DFT results

compound; symmetry; theory; volume [A^3/atom]; experiment
Rb₂SnS₃; C2/m; r2SCAN+rVV10; 32.3; -
MgRh2Ir; Cmmm; r2SCAN; 14.2; -
C₁₄H₄Br₁₀; P-1; r2SCAN+rVV10; 17.0; volume = 17.65 Å³/atom (273 K, diffraction)
ordered W₀.₅Mo₀.₅NiP₂; P-6m2; r2SCAN; 13.4; -
Ca₅Cr₃O₁₃; P1; r2SCAN+U; 13.5; -
CoSbS₂; R-3m; r2SCAN; 18.9; -
Rb₂AgHCl₆; P2₁/c; r2SCAN+rVV10; 26.2; -
Cu₂NpI₆; C2/m; r2SCAN+rVV10; 37.5; -
Sr₂PuCl₈; C2/m; r2SCAN+U; 29.8; -
Zr4AlC2P; P-6m2; r2SCAN; 16.6; -
Y₂RuGa₂; C2/m; r2SCAN; 21.1; -
Y₇O₆F₉; C2; r2SCAN; 13.2; -
ThVN₃; P1; r2SCAN; 11.9; -
La₈CoNiPt₂; P2/m; r2SCAN; 31.7; -
ordered K₀.₅Li₀.₅NpBr₄; P-1; r2SCAN+rVV10; 33.9; -
Sc₅SnGe₂; I4/mcm; r2SCAN; 21.4; -
RbK₂CrO₄; Fmm2; r2SCAN+U; 18.3; -
Cs4UO2(PO4)2; P42/nmc; r2SCAN; 19.5; -
Rb₂LiPbCl₅; Cmc2₁; r2SCAN+rVV10; 28.9; -
AuMo₆Te₆; C2/m; r2SCAN+rVV10; 25.2; -
Cs₂AgCuF₆; I4/mmm; r2SCAN; 16.3; -
Sr₃In₉Al₂; Immm; r2SCAN; 27.1; -
FrScS₂; R-3m; r2SCAN+rVV10; 26.3; -
Bi₁₂SbO₂₀; I23; r2SCAN; 16.6; -